Simulation summary

In the lab, ZnO (wurtzite, P63mc) shows a thermal conductivity of 60 W/(m K) (in the basal plane). According to DFT-HSE06, ZnO (zinc oxide) (F4̄3m, cubic) (temperature: 300) has a lattice thermal conductivity in its best direction at 300 K by the Boltzmann equation in HSE06 of 59.68 W/(m K), a mean lattice thermal conductivity with one isotope of each element at 300 K by the Boltzmann equation in HSE06 of 66.97 W/(m K), a share of the heat-carrying phonons' scattering that is by four-phonon collisions at 300 K by the Boltzmann equation in HSE06 of 11.5 %, a free path beyond which half of the heat is carried at 300 K by the Boltzmann equation in HSE06 of 150.4 nm, a lattice thermal conductivity along a at 300 K by the Boltzmann equation in HSE06 of 59.68 W/(m K) and a lattice thermal conductivity along b at 300 K by the Boltzmann equation in HSE06 of 59.68 W/(m K). According to ensemble Monte Carlo (on r2SCAN's valleys corrected by HSE06, with an input set by hand), gamma-InSe (R3m, rhombohedral) (bands: hse06, direction: fastest, kelvin: 300, field: 20, length: 50, height: 1.4) (remark: with an input chosen by hand) has a maximum drift velocity of electrons of 1.39 10⁷ cm/s, a field at which electrons reach 90% of their maximum velocity of 12 kV/cm, a field at the electrons' peak velocity of 16 kV/cm, a fall of the electrons' velocity between the field of its maximum and twice that field of 28 %, a drift velocity of electrons at 20 kV/cm of 1.35 10⁷ cm/s and a mean energy of electrons at 20 kV/cm of 0.258 eV. According to DFT-HSE06, CsSn₃Sb₃ (cesium tin antimonide) (Pnma, orthorhombic) has a volume of 38.2 Å³ per atom. According to DFT-r2SCAN, AlTa₂O₆ (aluminum tantalum oxide) (P4₂/mnm, tetragonal) has a calculated Kane energy of the transition across the least direct gap of 0.09 eV. According to DFT-HSE06, LuTiTaO₆ (lutetium titanium tantalum oxide) (Pnc2, orthorhombic) has a formation energy of -3.30 eV per atom. In the lab, Al2O3 (R-3c) shows a volume of 8.49 Å³/atom (298 K, diffraction). According to DFT-r2SCAN, Al2O3 (R-3) has a volume of 8.8 Å³ per atom. In the lab, Ga2S3 (Cc) shows a density of 3.77 g/cm³ (monoclinic, wurtzite superstructure) and a cohesive energy of 3.92 eV per atom (heats of formation). According to DFT-r2SCAN, monoclinic Ga₂S₃ has a density of 3.56 g/cm³, an energy above competing phases of -32 meV/atom and a cohesive energy of 3.72 eV/atom. At the DFT-HSE06 level, Be₃MnSe₄ (beryllium manganese selenide) (I4̄2m, tetragonal) shows a calculated least direct gap of 3.13 eV and a calculated band gap with spin-orbit coupling of 3.06 eV. At the DFT-r2SCAN level, AgZn₂InS₄ (silver zinc indium sulfide) (I4̄2m, tetragonal) shows a bulk modulus of 69 GPa. According to DFT-r2SCAN, SrMg₅Pd intermetallic (Cmcm, orthorhombic) has a shear modulus of 22 GPa and a Young's modulus of 56 GPa. According to r2SCAN+rVV10, Ba1 Cu1 H1 Sb1 (P4/nmm, tetragonal) has a formation energy of -0.58 eV per atom. According to DFT-r2SCAN, TaMo₃ intermetallic (Fm3̄m, cubic) has a volume of 16.1 Å³ per atom. At the DFT-r2SCAN level, Fe3Co4Si (Im-3m) shows a bulk modulus of 210 GPa. At the rev-vdW-DF2 level, Li₂PdAg₂ intermetallic (P4/mmm, tetragonal) shows a density of 7.57 g/cm³, an energy above competing phases of 18 meV/atom and a states at Fermi level of 0.24 per eV per atom. According to DFT-r2SCAN, the Al1 As1 Be1 Te1(011̄5) surface (R3m, rhombohedral) (remark: may be polar) has a surface energy of 0.91 J/m². According to DFT-r2SCAN, La2 N3 Nb1 O3 Ti1 (R3, rhombohedral) (remark: without LO-TO splitting) has a highest zone-center phonon frequency of 908 cm⁻¹.